Simulation summary

When Li6CoMnN4 (I222) is calculated with r2SCAN+rVV10 (remark: doubtful), the computed VBM–CBM gap is 0.00 eV.

When GaNO4 (I-4, #82) is calculated with mBJ, the computed VBM–CBM gap is 7.11 eV.

We ran rSCAN on stannic oxide (P3_121, #152) and found that its computed VBM–CBM gap is 2.33 eV. Measurements on SnO2 (P42/mnm) find a band gap of 3.7 eV (n-type).

When CoSnH3 (Cmcm, #63) (at a pressure of 4 GPa) is calculated with optB88-vdW, the computed VBM–CBM gap is 0.00 eV.

When AlSc2N3 (Immm, #71) (uniaxial [001] strain of +1%) is calculated with DFT-PBE, the computed VBM–CBM gap is 0.47 eV.

When a 2D form of AgBiCl4 (uniaxially strained by +1% along a shortest lattice vector) is calculated with HSE06@PBE, the computed VBM–CBM gap is 3.08 eV.

We ran DFT-HSE06 on cesium fluorosilicate (Fm-3m, #225) and found that its computed VBM–CBM gap is 9.43 eV.

We ran GW (G0W0 from PBE) on RbMgF3 (Pm-3m) (on the lattice of KMgF3) and found that its computed VBM–CBM gap is 11.86 eV.

We ran PBE+D3(BJ) on VW2NbS8 (Pmm2, #25) (ε_biax = -1.5% in the (010) plane) and found that its computed VBM–CBM gap is 0.00 eV.

We ran GLLB-SC on hexagonal tungsten(VI) oxide (P6/mmm, #191) and found that its computed VBM–CBM gap is 2.16 eV. When WO3 (hexagonal, P6/mmm) is measured, the band gap is 2.74 eV (nanostructure, UV-vis diffuse reflectance).

We ran HSE06@PBE on h-BN (P63/mmc) (-3% biaxial strain in the (0001) plane) and found that its computed VBM–CBM gap is 5.06 eV. In the lab, unstrained BN (h-BN, P63/mmc) shows a band gap of 5.9 eV (approximate).

We ran LDA (VWN) on zirconium(IV) chloride (P2/c, #13) and found that its computed VBM–CBM gap is 3.45 eV.

We ran DFT-r2SCAN on InAlO3 (Pm-3m, #221) (at a pressure of 2 GPa) and found that its computed VBM–CBM gap is 0.00 eV.

We ran B3LYP on FeSi-type osmium monosilicide (P2_13, #198) (ε_biax = +2% in the (111) plane) and found that its computed VBM–CBM gap is 1.50 eV. In experiments on unstrained OsSi (cubic, P213), the band gap is 0.34 eV.

We ran PBE+D3 on Cd2SeTe (P-4m2, #115) and found that its computed VBM–CBM gap is 0.51 eV.

We ran PBE+D3 on SnSi5C6 (P3m1) and found that its computed VBM–CBM gap is 0.77 eV.

When SiTa (I-4m2, #119) is calculated with revTPSS, the computed VBM–CBM gap is 0.00 eV.

We ran HSE06+D3(BJ) on perovskite SrTaNO2 (ε_biax = +3% in the (100) plane) and found that its computed VBM–CBM gap is 2.00 eV. When unstrained SrTaNO2 (I4/mcm) is measured, the band gap is 2.1 eV.

When CsCdF3 (R3c) (on the lattice of CsPbF3) is calculated with DFT-PBE, the computed VBM–CBM gap is 2.71 eV.

We ran revTPSS on PbCdSeTe (R3m) (-0.8% uniaxial strain along [0001]) and found that its computed VBM–CBM gap is 0.21 eV.

We ran DFT (LDA) on PdCo11 (Pmm2, #25) (at a pressure of 10 GPa) and found that its computed VBM–CBM gap is 0.00 eV.

When Ge3SiO8 (C2, #5) (uniaxial [100] strain of +2%) is calculated with HSE06@PBE, the computed VBM–CBM gap is 5.47 eV.

When LiPS3 (C2/m, #12) (uniaxial [010] strain of +2%) is calculated with HSE06@PBE, the computed VBM–CBM gap is 2.87 eV.

When a sheet of AuBr is calculated with DFT-HSE06, the computed VBM–CBM gap is 1.23 eV.